Simulation summary

PET-OMat-S (machine-learned potential) predicts that trigonal Co₅Pt₃Ni₆ (P3m1, No. 156) has a bulk modulus of 205 GPa. HSE gives chalcopyrite ZnGeP2 (I-42d) a bulk modulus of 83 GPa. Measurements on it find a bulk modulus of 79 GPa (energy-dispersive x-ray diffraction in a diamond anvil cell). vdW-DF3-opt2 gives rock-salt InN (Fm-3m) a bulk modulus of 168 GPa. When InN (Fm-3m) is measured, the bulk modulus is 163 GPa (rock-salt, high-pressure phase, zero-pressure value, energy-dispersive XRD). MACE-MPA-0 (machine-learned potential) predicts that Ag2CuAsO4 (P1) has a bulk modulus of 58 GPa. SevenNet-0 (machine-learned potential) predicts that hexagonal YPdAs (P6₃mc, No. 186) has a bulk modulus of 88 GPa. GGA-PBEsol predicts that tetragonal Hf₅RuZn₄ (P4/mmm, No. 123) has a bulk modulus of 140 GPa. GGA-PBEsol gives LiNbO3-type MgTiO₃ (R3c, No. 161) a bulk modulus of 171 GPa. As measured, MgTiO3 (R-3) has a bulk modulus of 161 GPa (single crystal, high-pressure single-crystal X-ray diffraction). SevenNet-l3i5 (machine-learned potential) predicts that monoclinic MnW₃B₈ (Pm, No. 6) has a bulk modulus of 311 GPa. r²SCAN predicts that orthorhombic TaV₂Ni₆Zn₃ (Cmmm, No. 65) has a bulk modulus of 193 GPa. MACE-MPA-0 (machine-learned potential) predicts that Pb3Zn2S5 (C2/m) has a bulk modulus of 30 GPa. PET-OMat-S (machine-learned potential) gives tetragonal MgCdPbHgSe₄ (I4̄, No. 82) a bulk modulus of 39 GPa. GGA-PBEsol predicts that Ta6PdPt (Pm-3) has a bulk modulus of 235 GPa. PET-OMat-S (machine-learned potential) predicts that monoclinic MgNi₅AsP (C2/c, No. 15) has a bulk modulus of 140 GPa. r²SCAN gives hexagonal La₂RuCo₃ (P6₃/mmc, No. 194) a bulk modulus of 115 GPa. r²SCAN predicts that monoclinic MgAuBiTe₃ (P2₁/m, No. 11) has a bulk modulus of 30 GPa. MACE-MPA-0+D3(BJ) (machine-learned potential) predicts that Ga4Se3S (C2/m) has a bulk modulus of 39 GPa. EAM (force field) gives tetragonal Fe₆Co (I4/mmm, No. 139) a bulk modulus of 174 GPa. HSE gives tetragonal Ir₃Cu (P4/mmm, No. 123) a bulk modulus of 298 GPa. PET-MAD-S 1.6 (machine-learned potential) gives hexagonal V₄GaGeC₂ (P6̄m2, No. 187) a bulk modulus of 153 GPa. GFN1-xTB (tight binding) gives monoclinic Al₃BAs₂P₂ (Cm, No. 8) a bulk modulus of 82 GPa. PET-OMat-S (machine-learned potential) predicts that monoclinic FeRu₅Sn₆ (C2/m, No. 12) has a bulk modulus of 131 GPa. SevenNet-l3i5 (machine-learned potential) predicts that rhombohedral Rh₂Co₃ (R3̄m, No. 166) has a bulk modulus of 219 GPa. PET-MAD-S 1.6 (machine-learned potential) predicts that monoclinic CaCdC₄N₄S₄ (C2, No. 5) has a bulk modulus of 11 GPa. GGA-PBEsol predicts that monoclinic Ba₃Sr₃S₂Te₂Se₂ (P2/m, No. 10) has a bulk modulus of 41 GPa. SevenNet-l3i5 (machine-learned potential) predicts that orthorhombic BeCd₄Te₅ (Imm2, No. 44) has a bulk modulus of 37 GPa. r2SCAN+rVV10 gives CrSeBr (Pmmn) a bulk modulus of 31 GPa. PET-OMat-S (machine-learned potential) gives orthorhombic Ag₃AsSe₄ (Pmn2₁, No. 31) a bulk modulus of 38 GPa. PET-OMat-S (machine-learned potential) predicts that IrCo3Ni2 (P3m1) has a bulk modulus of 196 GPa. PET-OMat-S (machine-learned potential) predicts that Ga5AlP2As4 (Cm) has a bulk modulus of 65 GPa. GGA-PBEsol gives Cd2OS (I-42d) a bulk modulus of 81 GPa. GGA-PBEsol gives TiTa2Mo (Immm) a bulk modulus of 192 GPa. rVV10 predicts that triclinic In₂SiS₃ (P1̄, No. 2) has a bulk modulus of 20 GPa.